Computed values

DFT-r2SCAN run on FeNdLaO4 (space group I4mm) finished: largest atomic spin magnetic moment = 3.378 μ_B
MACE-MPA-0 (machine-learned potential) run on GeHfO4 (space group Cmmm) finished: compression modulus = 195 GPa; vs observed: GeHfO4 (I41/a): bulk modulus = 242 GPa (high-pressure angle-dispersive powder X-ray diffraction)